DFT results

When Ga1 H6 K3 in Fm-3m is calculated with HSE06, the calculated band gap is 2.66 eV.
We ran N12 on the (001) surface of NdP5 in P21/m (10.4 Å film) and found that its spin polarization ratio near the Fermi energy is 63.99 % and its maximum spin magnetic moment on a single atom is 3.211 Bohr magnetons.
We ran r2SCAN on a neutral zirconium vacancy (VZr) (site 4 of 4) in Hf1 N6 Ti1 Zr4 in Pm (supercell size: 24 atoms, reference: pure elements) and found that its defect formation enthalpy ΔHf is 2.79 eV.
When a platinum-for-selenium substitution (PtSe) (site 2 of 2) in ε-GaSe (6.25% Pt substitution) is calculated with MN15, the calculated largest Eg near the Fermi energy is 2.400 eV and the calculated E_gap (HOMO-LUMO) is 2.400 eV. In the lab, undoped GaSe (P-6m2) shows a band gap of 2.03 eV (300 K, quoted from Bube 1960).
We ran PBEsol on Al5 Co1 Ni2 Ru2(110) surface in P4/mmm (6.2 Å thin film) and found that its surface energy γ is 2.17 J/m2.
When MgCuAs in P3m1 is calculated with PET-OMat-S (machine-learned potential), the bulk modulus K is 56 GPa.
When Ni2 Si6 Ti1(10-10) surface in P-3m1 (6.4 Å thin film) is calculated with HSE06, the DOS within ~0.2 eV of EF is 0.393 states/eV per atom.
When Co1 Mo4 Ta5(110) surface in P4/mmm (4.5 Å thin film) is calculated with HSE06, the workfunction is 4.59 eV.
When a nanosheet of Cu1 O4 Sn3 in Amm2 (2 monolayers) is calculated with r2SCAN+rVV10, the DOS within ~0.2 eV of EF is 0.167 states/eV per atom.
We ran HSE06 on a neutral Au vacancy in AuCu3 in I4/mmm (32-atom cell) and found that its DOS within ~0.4 eV of EF is 0.240 states/eV per atom.
When a sulfur-for-chlorine substitution (SCl) in Au1 Cl1 I2 Rb4 in P2/m (1 out of 4) is calculated with HSE06, the a is 8.745 angstrom, the length of lattice vector b is 5.099 angstrom, the lattice parameter c is 8.841 angstrom, the mean dopant-site bond length (CN = 6) is 3.523 angstrom and the ΔV/V (per-atom volumes) is 0.554 %.
We ran optPBE-vdW on Al1 Ge2 Pd7(100) surface in I4/mmm (8.0 Å thin film) and found that its DOS within ~0.2 eV of EF is 0.384 states/eV per atom.
When Ag1 Au4 Mn1(101) surface in P4/mmm (12.5 Å thin film) is calculated with BEEF-vdW (remark: not the ground state; doubtful: it includes the strain energy of another functional's geometry), the surface energy γ is 1.03 J/m2.
We ran r2SCAN on Ca1 Cu2 Ge1(10-10) surface in P63/mmc (10.7 Å thin film) and found that its workfunction is 3.24 eV.
We ran r2SCAN+rVV10 on a selenium-for-copper substitution (SeCu) in chalcopyrite CuGaTe2 (1 out of 16) (remark: doubtful: it includes the strain energy of another functional's geometry) and found that its ΔE_sub is 2.08 eV.
When Pd8 Pt2 Sn1 in C2/m is calculated with r2SCAN-L (remark: doubtful: it includes the strain energy of another functional's geometry), the ΔEf is -0.20 eV/atom.
We ran r2SCAN on a germanium-for-tin substitution (GeSn) in Ag2 Mn1 S4 Sn1 in I-4 (1 out of 4) and found that its total magnetization of the cell is 0.000 Bohr magnetons and its maximum spin magnetic moment on a single atom is 4.307 Bohr magnetons.
We ran LDA on Ti1 V3(100) surface in P4/nmm (8.9 Å thin film) and found that its workfunction is 3.78 eV.
When the (100) surface of LaPtRhGe2 in P4/nmm (8.5 Å film) is calculated with WC (remark: doubtful: it includes the strain energy of another functional's geometry), the surface energy γ is 1.38 J/m2.
We ran PBEsol on Ag3 Ni5 in Fmmm and found that its net magnetization is 0.27 Bohr magnetons per atom.
We ran PBEsol on Cu2 Hg1 S2 Se2 Si1(110) surface in Fmm2 (13.9 Å thin film) and found that its CBM depth below vacuum is 5.36 eV.
When Fr2NaTlCl6 in Fm-3m is calculated with PBEsol, the isotropic shear modulus μ (Hill approximation) is 10.95 GPa, the Young's modulus (Voigt–Reuss–Hill average) is 27.87 GPa, the single-crystal elastic constant C11 is 39.63 GPa, the single-crystal elastic constant C12 is 10.84 GPa and the single-crystal elastic constant C44 is 9.10 GPa.
We ran r2SCAN+SOC on Ag1 Pd5 Sc4 in P4/mmm and found that its DOS within ~0.2 eV of EF is 0.533 states/eV per atom.
When Ag1 O2 Sr1 in C2/m is calculated with r2SCAN, the hole effective mass (harmonic mean over directions) is 0.791 m_0, the isotropic shear modulus μ (Hill approximation) is 34.90 GPa, the Young's modulus (Voigt–Reuss–Hill average) is 92.99 GPa, the νH is 0.332, the longitudinal sound velocity vl (polycrystalline) is 4.770 km s⁻¹ and the vt (polycrystal) is 2.392 km s⁻¹.
When a silicon-for-germanium substitution (SiGe) (site 1 of 5) in Ga1 Ge7 Ti4 in C2 (1 out of 28) is calculated with LDA, the DOS within ~0.4 eV of EF is 0.299 states/eV per atom.
We ran LDA on Co1 P2 W1(11-20) surface in P63/mmc (8.2 Å thin film) and found that its workfunction is 4.94 eV.
We ran HSE06 on PtSnSe in Pca21 and found that its calculated band gap is 0.69 eV.
When Pb3CdSn3Te7 in P1 is calculated with r2SCAN, the calculated largest Eg near the Fermi energy is 0.422 eV and the calculated E_gap (HOMO-LUMO) is 0.422 eV.
We ran HSE06 on an iodine-for-sulfur substitution (IS) (site 1 of 2) in Cu2 Ge1 S2 Se2 Zn1 in Pmn21 (12.5% I substitution) and found that its calculated largest Eg near the Fermi energy is 0.946 eV and its calculated E_gap (HOMO-LUMO) is 0.000 eV. In the lab, Cu2 Ge1 S2 Se2 Zn1 (alloy, I-4) shows a band gap of 1.69 eV (film, external quantum efficiency edge).
We ran r2SCAN on ordered Mo0.5W0.5PO4F in P-1 and found that its DOS within ~0.4 eV of EF is 0.210 states/eV per atom, its spin polarization ratio near the Fermi energy is -28.51 % and its maximum spin magnetic moment on a single atom is 2.118 Bohr magnetons.
We ran MS-B86bl on a neutral oxygen vacancy (VO) (5-fold site) in Ca2 Ir1 O4 in Cmmm (28-site supercell) and found that its DOS within ~0.4 eV of EF is 0.460 states/eV per atom.
When neutral interstitial copper (Cu_i) in As4 Ca1 Cu8 in I4/m (supercell size: 26 atoms, reference: pure elements) is calculated with SevenNet-0 (machine-learned potential), the defect formation enthalpy ΔHf is 0.50 eV.